First-principles data

[HSE06@PBE] rhombohedral tungsten(IV) sulfide: calculated bandgap = 1.37 eV; vs experiment: optical gap 2.07 eV (3R)
[PBE] orthorhombic hafnium zirconate (HfZrO4) (Pmmn, orthorhombic), (010) face, 7.2 Å thick: conduction band minimum below the vacuum level = 2.34 eV
[HSE03] wurtzite InAs (P63mc), (10-10) surface, 14.9 Å film: calculated Eg^dir = 0.923 eV; vs experiment: InAs (wurtzite, P63mc): band gap 0.44 eV (nanostructure, 300 K, polarized photocurrent spectroscopy)
[HSE06@PBE] Cd3ZnSeSTe2 (Cm): calculated bandgap = 1.34 eV
[RPBE] BaMn2P2, (101)-oriented film, thickness ≈ 7 Å, Sb substituted for the outermost P: electronic DOS in a window of about ±0.2 eV centered on the Fermi energy = 0.726 states/eV per atom, near-EF spin polarization = -25.16 %, maximum atom-resolved spin moment = 2.951 μ_B
[PBEsol] orthorhombic Na2ZnS2 (Ibam, orthorhombic): E_form = -0.99 eV/atom
[PBE0@PBE] monoclinic LaAlTa2O8 (C2, monoclinic), neutral V_O (site 2 of 4), 36 atoms per supercell: calculated largest Eg near the Fermi energy = 3.502 eV, calculated E_LUMO − E_HOMO = 2.644 eV
[PBEsol] trigonal MgCdZnO3(11-20) surface (P3m1, trigonal), 6.6 Å thick: surface energy = 0.95 J/m2
[LDA+SOC] hexagonal Ga2SeS (P63mc, hexagonal), 2D form, 2-layer-thick film (remark: doubtful): conduction band minimum below the vacuum level = 4.04 eV
[HSEsol] orthorhombic HfTi3O8 (Cmmm, orthorhombic): calculated bandgap = 3.34 eV
[PBEsol] SnGeSi (P3m1): electronic DOS in a window of about ±0.4 eV centered on the Fermi energy = 0.091 states/eV per atom
[PBE] VCrCl6 (R3), sheet, 2 layers: work function φ = 5.91 eV
[PBE] Hf2Zr2CN3 (R3m), S substituting for N (next to 3 Hf and 3 Zr), 1 in 12: cell length a = 3.281 angstrom, unit cell dimension c = 32.16 angstrom, doped-site bond distance d_avg, averaged over the 6 nearest neighbours = 2.476 angstrom, relative change in mean atomic volume = 2.847 %
[PBE0@PBE] ferroelectric lithium metatantalate (R3c, rhombohedral): calculated Eg^dir = 6.353 eV; vs experiment: smallest direct gap 4.9 eV (298 K)
[PBE] orthorhombic Si5C(100) surface (Imm2, orthorhombic), 3.5 Å thick: conduction band minimum below the vacuum level = 4.32 eV
[optB88-vdW] orthorhombic Hf3TiO8 (Immm, orthorhombic) (remark: doubtful: it includes the strain energy of another functional's geometry): E_form = -3.72 eV/atom